Simulation summary

B1 ZrN, under +4.5% shear between [001] and [110]
functional: HSE
theoretical band gap: 0.00 eV
lab value: unstrained ZrN (Fm-3m): band gap = 0 eV (a metal, no gap)

cubic MnCoPtAl intermetallic in F-43m, cubic
functional: MS0
N(E) within ~0.2 eV of E_F: 0.224 states/eV per atom
⟨v_F⟩: 7.256 10⁵ m/s
spin polarisation of the electronic states near the Fermi level: 84.92 %
largest single-site spin moment (m_max): 3.514 Bohr magnetons

trigonal Zn5Mg3S5Se3 in P3m1, trigonal
functional: GGA-PBEsol
static ε_r: 8.6

rhombohedral vanadium tin selenide (VSn2Se6) in R-3, rhombohedral
functional: HSE06+D3(BJ)
remark: not the ground state; doubtful
formation energy per atom: -0.44 eV per atom

hexagonal ZrHfCTe in P-6m2, hexagonal
functional: DFT-LDA
formation energy per atom: -1.01 eV per atom

Mg2Si in Fm-3m, -1% biaxial strain in the (111) plane
functional: r²SCAN
minimum optical phonon frequency ω_min at the Γ point (imaginary modes negative): 269.5 1/cm

rhombohedral potassium yttrium indium bromide (KYIn2Br6) in R3, rhombohedral
functional: r²SCAN
minimum optical phonon frequency ω_min at the Γ point (imaginary modes negative): 32.99 1/cm
one-third of the trace of the high-frequency dielectric tensor: 3.492
static refractive index n(0) averaged over directions: 1.869
Δn (n_e − n_o): -0.041

trigonal ordered PtSi0.5Ge1.5 in P3m1, trigonal
functional: optB88-vdW
N(E) within ~0.2 eV of E_F: 0.418 states/eV per atom

orthorhombic tridymite (SiO2) in C222_1, orthorhombic, +0.8% uniaxial deformation along [100]
functional: HSE
volume per atom: 15.7 Å³/atom
lab value: unstrained SiO2 (C2221): volume = 15.08 Å³/atom (diffraction)

tetragonal Ti3Rh2Pd intermetallic in P4/mmm, tetragonal
functional: GGA-PBEsol
N(E) within ~0.2 eV of E_F: 1.299 states/eV per atom
spin polarisation of the electronic states near the Fermi level: 1.91 %
polycrystalline shear modulus in the Voigt-Reuss-Hill approximation: 48.76 GPa
polycrystalline Young's modulus (Hill): 135.0 GPa
second-order elastic constant C11: 250.7 GPa
second-order elastic constant C12: 141.8 GPa

anti-Ruddlesden–Popper Bi2Ca4O, under +6.75% shear between [001] and [110]
functional: DFT-LDA
theoretical minimum vertical band gap: 1.031 eV

cubic Mg2Sr intermetallic in Fd-3m, cubic
functional: r²SCAN
remark: without LO-TO splitting
ω_max(Γ): 243 1/cm

hexagonal ordered Cu3In0.5Al0.5 in P-6m2, hexagonal
functional: DFT-LDA
N(E) within ~0.2 eV of E_F: 0.320 states/eV per atom

tetragonal MnCu2SiSe4 in I-42m, tetragonal, same cell size and shape as Cu2CdSiSe4
functional: PBEsol+U+SOC
largest single-site spin moment (m_max): 4.548 Bohr magnetons
magnitude of the largest atomic orbital magnetic moment: 0.007 Bohr magnetons

rhombohedral potassium lithium arsenide (KLi2As) in R-3m, rhombohedral
functional: GGA-PBEsol
minimum optical phonon frequency ω_min at the Γ point (imaginary modes negative): 63.94 1/cm

trigonal hafnium niobium vanadium nitride (HfNb3V2N6) in P3m1, trigonal
functional: r2SCAN+SOC
formation energy per atom: -1.30 eV per atom

cubic magnesium scandium oxide (Mg2Sc6O) in Fm-3m, cubic
functional: r²SCAN
ν (Hill average): 0.228
aggregate compressional wave velocity V_P: 6.508 km s⁻¹
aggregate shear-wave velocity V_S: 3.863 km s⁻¹
elastic-constant Debye temperature T_D: 461.9 K

Rb2LiAgThO4 in Cm
functional: MACE-MPA-0 (machine-learned potential)
remark: doubtful: the cell and its end members may not have kept one structure
mixing energy relative to Rb2Li2ThO4 and Rb2Ag2ThO4 in the C2/m structure: 32.03 meV/atom

Pt2Se3Te in P3m1, at 0.5 GPa
functional: DFT-LDA
theoretical band gap: 0.00 eV

WC-type MoP, (11-20)-plane biaxial strain: -1%
functional: GGA-PBEsol
resistivity ρ at 300 K: 9.8 μΩ·cm

InAl3BN5 in R3m
functional: GGA-PBEsol
theoretical minimum vertical band gap: 1.226 eV

orthorhombic nickel bismuth telluride (NiBiTe) in Pmn2_1, orthorhombic
functional: GGA-PBEsol
remark: without LO-TO splitting
ω_max(Γ): 210 1/cm

trigonal AlGeP in P3m1, trigonal
functional: PET-MAD-S 1.6 (machine-learned potential)
minimum optical phonon frequency ω_min at the Γ point (imaginary modes negative): 72.55 1/cm
average lattice thermal conductivity at 300 K: 40.53 W/m·K
basal-plane (⊥ c) lattice thermal conductivity at T = 300 K: 47.98 W/m·K
κ_L,c(300 K): 25.64 W/m·K
lattice thermal conductivity (κ_xx + κ_yy + κ_zz)/3 at 300 K with one isotope per element: 43.52 W/m·K

Ba2InO3F in P4/nmm, -2% biaxial strain in the (001) plane
functional: HSE
theoretical band gap: 3.67 eV
lab value: unstrained Ba2InO3F (P4/nmm): band gap = 4.28 eV (powder, diffuse reflectance)